Calculated properties

Calculations on tetragonal Fe4SbAs (space group P4mm) with DFT-PBEsol yield a lattice constant a of 3.732 Å and a lattice constant c of 5.858 Å.
Calculations on Ga substituting for Li in Heusler LiAg2In (space group Fm-3m) (1 in 8) with DFT-PBEsol yield a lattice constant a of 6.490 Å, a mean distance from the doped site to its 8 nearest neighbours of 2.787 Å and a change in volume per atom of 0.601 %.
Calculations on Sb_Se (next to 3 Pt) in trigonal Sn2PtS4Se2 (space group P3m1) (dopant: Sb, 25%) with PBE+D3(BJ) yield a lattice constant a of 3.746 Å, a lattice constant c of 16.05 Å, a mean distance from the doped site to its 3 nearest neighbours of 2.616 Å and a change in volume per atom of -0.289 %.
With DFT (r2SCAN), we obtain for Cu_Pt in cubic Mo6PtAl (space group Pm-3) (1/4 substitution) a lattice constant a of 4.961 Å, a mean distance from the doped site to its 12 nearest neighbours of 2.754 Å and a change in volume per atom of -0.690 %.
Calculations on InGaAl2O6 (space group R3) with DFT-PBEsol yield a lattice constant a of 5.021 Å and a lattice constant c of 13.34 Å.
Calculations on Si_Al (site 1 of 2) in tetragonal TiNbRu4Al2 (space group P4/mmm) (1/8 substitution) with DFT (r2SCAN) yield a lattice constant a of 4.310 Å, a lattice constant c of 6.097 Å, a mean distance from the doped site to its 8 nearest neighbours of 2.604 Å and a change in volume per atom of -0.496 %.
With DFT-PBE, we obtain for Li_Ni in full-Heusler Ni2MnSb (dopant: Li, 12.5%) a lattice constant a of 6.091 Å, a mean distance from the doped site to its 8 nearest neighbours of 2.663 Å and a change in volume per atom of 1.261 %.
With DFT (LDA), we obtain for S substituting for O (next to 1 Al) in In2GaAlO6 (space group P-6m2) (1 in 24) a lattice constant a of 3.272 Å, a lattice constant c of 12.12 Å, a mean distance from the doped site to its nearest neighbour of 2.171 Å and a change in volume per atom of 3.076 %.
Calculations on a (110) film of CdSe (about 9 Å thick) with DFT-PBE yield a lattice constant a of 4.373 Å, a lattice constant b of 6.184 Å, a mean distance to the nearest neighbour of 2.625 Å and a height between the outermost atoms of 6.993 Å.
Calculations on Bi substituting for Pb in Pb2SSe (space group R-3m) (1 in 14) with DFT-PBEsol yield a lattice constant a of 4.246 Å, a lattice constant c of 20.84 Å, a mean distance from the doped site to its 6 nearest neighbours of 2.903 Å and a change in volume per atom of -0.395 %.
Calculations on Al substituting for Ge in Tl2MnGeTe4 (space group I-42m) (1 in 4) with DFT-PBEsol yield a lattice constant a of 8.238 Å, a lattice constant c of 6.794 Å, a mean distance from the doped site to its 4 nearest neighbours of 2.641 Å and a change in volume per atom of -1.264 %.
With DFT-PBEsol, we obtain for I_Te (site 4 of 4) in triclinic Te4Se5 (space group P1) (dopant: I, 25%) a lattice constant a of 6.907 Å, a lattice constant b of 7.070 Å, a lattice constant c of 6.946 Å, a mean distance from the doped site to its 2 nearest neighbours of 3.098 Å and a change in volume per atom of 4.582 %.
With DFT-PBEsol, we obtain for CuVOTe (space group P4/nmm) a lattice constant a of 3.589 Å, a lattice constant c of 9.420 Å, a density of 7.064 g/cm³, a mean distance to the nearest neighbour of 2.308 Å and a shortest distance between two atoms of 2.019 Å.
With DFT (r2SCAN), we obtain for tetragonal Pd5CdAs (space group P4/mmm) a lattice constant a of 4.014 Å and a lattice constant c of 7.041 Å. In experiments on it, a = 3.976, c = 6.987 Å (powder XRD).
With DFT-PBEsol, we obtain for rhombohedral Ga5AlP2As4 (space group R3) a lattice constant a of 6.822 Å and a lattice constant c of 19.48 Å.
Calculations on Ni_Mn (site 2 of 2) in orthorhombic NaLiMn2O4 (space group Pmm2) (dopant: Ni, 25%) with DFT-PBEsol yield a lattice constant a of 2.800 Å, a lattice constant b of 4.661 Å, a lattice constant c of 5.979 Å, a mean distance from the doped site to its 4 nearest neighbours of 1.859 Å and a change in volume per atom of -3.676 %.